Ni6SnSe2 (I4mm) was studied in r2SCAN, where its volume per atom equals 14 Å^3/atom.
IKO₃ (No. 7) was studied in r²SCAN+rVV10, where its volume per atom equals 17 Å^3/atom. In experiments on IKO3 (P1), the volume is 17.78 Å³/atom (diffraction).
Within r²SCAN+rVV10, Ga₂P₄SiZn (No. 121) is found to have a volume per atom of 19 Å^3/atom.
GeNa₂O₆Te (No. 163) was studied in r2SCAN, where its volume per atom equals 12 Å^3/atom. Experiment gives it a volume of 11.96 Å³/atom (diffraction).
Within r²SCAN+rVV10, SbOF3 (P-1) is found to have a volume per atom of 13 Å^3/atom.
LiMg (No. 227) was studied in r2SCAN, where its volume per atom equals 21 Å^3/atom.
LuCuHgSe3 (R3m) was studied in PBE, where its volume per atom equals 25 Å^3/atom.
Cl₃Li₆N (No. 87) was studied in r²SCAN+D4, where its volume per atom equals 15 Å^3/atom.
AuCo₃N (No. 221) was studied in r2SCAN, where its volume per atom equals 11 Å^3/atom.
Within r2SCAN, Be₁₄C₈U (No. 164) is found to have a volume per atom of 7 Å^3/atom.
Within r2SCAN, GeHNaTh (No. 187) is found to have a volume per atom of 18 Å^3/atom.
Within r2SCAN, BC₅La₄ (No. 65) is found to have a volume per atom of 17 Å^3/atom.
Within r2SCAN, BMoZn (No. 63) is found to have a volume per atom of 12 Å^3/atom.
Within r2SCAN, Mg₂Se₅Zn₃ (No. 119) is found to have a volume per atom of 24 Å^3/atom.
Within r²SCAN+rVV10, INa (No. 194) is found to have a volume per atom of 33 Å^3/atom. In the lab, INa (Fm-3m) shows a volume of 33.90 Å³/atom (diffraction).
Within r2SCAN, PdBi2 (I4/mcm) is found to have a volume per atom of 25 Å^3/atom. In experiments on PdBi2 (I4/mmm), the volume is 24.46 Å³/atom (diffraction).
Al₅IrTh₃ (No. 189) was studied in r2SCAN, where its volume per atom equals 22 Å^3/atom.
Br₃GeLi (No. 1) was studied in r2SCAN, where its volume per atom equals 30 Å^3/atom.
Within r²SCAN+rVV10, O₈S₃ (No. 1) is found to have a volume per atom of 15 Å^3/atom.
Within r2SCAN, GeSbTi (No. 129) is found to have a volume per atom of 19 Å^3/atom. In experiments on GeSbTi (P4/nmm), the volume is 18.76 Å³/atom (295 K, diffraction).
BrSY (No. 59) was studied in r2SCAN, where its volume per atom equals 31 Å^3/atom.
HfNb₄Ta (No. 123) was studied in r2SCAN, where its volume per atom equals 19 Å^3/atom.
Within r2SCAN, NaPZn (No. 216) is found to have a volume per atom of 19 Å^3/atom.
AlCsO₄Ti (No. 82) was studied in r²SCAN+rVV10, where its volume per atom equals 20 Å^3/atom.